Computed values

* SnGeSi2O8 (P1), [001] axis strained by +1.6%, remaining dimensions unchanged: DFT-PBE mean distance to the closest neighbouring atom 1.683 angstrom, minimum first-shell distance around Sn 1.940 angstrom, longest Sn–X distance (X = first-shell neighbor) 1.965 angstrom
* GaAlO3 (R3c): DFT-PBEsol harmonic average of the effective mass of holes over crystal directions 1.484 mₑ
* 21R-SiC, [1-100] axis strained by +4.5%, remaining dimensions unchanged: DFT-PBEsol conduction-band effective mass 0.40 mₑ [experiment: unstrained SiC (α, P63mc): electron mass 0.6 m_e (averaged effective mass)]
* InGa2As3 (P3m1): GFN1-xTB (tight binding) V/N 24.5 Å3/atom
* Ag2TaNbO6 (R-3): WC V/N 12.0 Å3/atom
* ReMoS3Se (P3m1): PBE+D3(BJ) mass density 7.240 g/cm³, mean distance to the closest neighbouring atom 2.417 angstrom, unit-cell parameter a 3.134 angstrom, c-axis lattice parameter 12.33 angstrom, ⟨d_NN⟩ (Re site, 6-fold coordination) 2.473 angstrom
* CuAu-ordered InGaP2 (P-4m2): DFT-PBE (remark: doubtful) relative permittivity ε_r (electronic contribution, averaged over directions) 11.58
* Al4Sb3As (P-43m): DFT-PBEsol conduction-band effective mass 0.17 mₑ
* La2BiAlO6 (C2/m): DFT-PBEsol conduction-band effective mass 1.20 mₑ
* MgSnS2 (P4/mmm): DFT-PBE density of states N(E) averaged over approximately E_F ± 0.2 eV 0.063 states/eV per atom, Hill shear modulus 34.28 GPa, E_Hill 86.37 GPa, single-crystal elastic constant C11 103.7 GPa, single-crystal elastic constant C12 54.55 GPa, single-crystal elastic constant C13 22.90 GPa
* LaRh3 (R-3m), [11-20] axis strained uniaxially by -1%: PET-OMat-S (machine-learned potential) V/N 18.4 Å3/atom [experiment: unstrained LaRh3 (R-3m): volume 18.06 Å³/atom (diffraction)]
* HgF (I4/mmm): rev-vdW-DF2 V/N 18.9 Å3/atom [experiment: volume 18.25 Å³/atom (diffraction)]
* Li8HfO6 (R-3), biaxially strained by +2% in the (0001) plane: GLLB-SC harmonic average of the effective mass of holes over crystal directions 1.401 mₑ
* GaAl3O6 (R3): DFT (LDA) single-crystal elastic constant C33 449.6 GPa, single-crystal elastic constant C44 129.6 GPa, isotropic Poisson ratio (VRH) 0.253, longitudinal wave speed c_L in a polycrystal 9.575 km s⁻¹, transverse sound velocity v_t of the polycrystalline aggregate 5.503 km s⁻¹, Debye temperature Θ_D from the average sound velocity 887.6 K
* GaIn3O6 (R3): DFT-PBE (remark: doubtful) harmonic average of the effective mass of holes over crystal directions 1.732 mₑ
* Ti8C5 (R-3m), -3.6% biaxial strain in the (0001) plane: DFT-PBE ε_⊥ (normal to the (0001) plane) 2.009 %
* Al4TeSeP2 (Fmm2), at 3 gigapascals: DFT-PBEsol longest Al–X distance (X = first-shell neighbor) 2.647 angstrom, volumetric strain -7.045 %
* In2SeS (Pm), Pm-type order, 61% pairs of dissimilar atoms: PET-MAD-S 1.6+D3(BJ) (machine-learned potential) ΔE_f -0.71 eV atom⁻¹
* Ge2CO6 (C222), at 2.5 gigapascals: DFT-r2SCAN computed bandgap 4.38 eV
* WSnTe4 (P3m1): LAK density of states N(E) averaged over approximately E_F ± 0.2 eV 0.529 states/eV per atom
* NbW3CN3 (Cm): MS2 (remark: doubtful: it includes the strain energy of another functional's geometry) ΔE_f 0.00 eV atom⁻¹
* GeSi2O6 (C222), biaxially strained by -0.8% in the (001) plane: DFT-PBEsol strain energy E_s 0.739 meV/atom, average in-plane stress (tensile positive) -0.926 GPa
* Zn6Cu2CO (P4/mmm): DFT-PBE (remark: doubtful) ΔE_f 0.27 eV atom⁻¹
* PtIr3Ge2Si2 (Amm2): MACE-MPA-0 (machine-learned potential) Hill shear modulus 62.64 GPa, E_Hill 168.9 GPa, isotropic Poisson ratio (VRH) 0.348, longitudinal wave speed c_L in a polycrystal 4.395 km s⁻¹, transverse sound velocity v_t of the polycrystalline aggregate 2.123 km s⁻¹, Debye temperature Θ_D from the average sound velocity 291.1 K
* Mg3Zn3W2N8 (Pm), biaxially strained by -1.5% in the (001) plane: DFT-PBEsol (remark: doubtful) harmonic average of the effective mass of holes over crystal directions 1.401 mₑ
* CdHgSTe (R3m): DFT-PBEsol V/N 29.5 Å3/atom
* InCr3O4Cl4, two-dimensional structure, both in-plane lattice constants changed by +1.5%: DFT-PBE largest local magnetic moment (spin contribution) 3.121 μB
* EuTiO3 (I4/mcm): DFT-r2SCAN largest local magnetic moment (spin contribution) 6.407 μB
* Ag3YBr6 (Fm-3m): MACE-MPA-0 (machine-learned potential) (remark: without LO-TO splitting) highest phonon wavenumber at q = 0 (without LO–TO splitting) 200 cm⁻¹
* Li2NbVO6 (R3): SevenNet-l3i5 (machine-learned potential) single-crystal elastic constant C44 12.78 GPa, isotropic Poisson ratio (VRH) 0.330, longitudinal wave speed c_L in a polycrystal 5.370 km s⁻¹, transverse sound velocity v_t of the polycrystalline aggregate 2.703 km s⁻¹, Debye temperature Θ_D from the average sound velocity 405.9 K
* Li2NiH4 (I4/mmm): DFT-PBEsol ΔE_f -0.28 eV atom⁻¹
* BaPbZr2O6 (Pmm2): PBE0@PBE computed bandgap 5.59 eV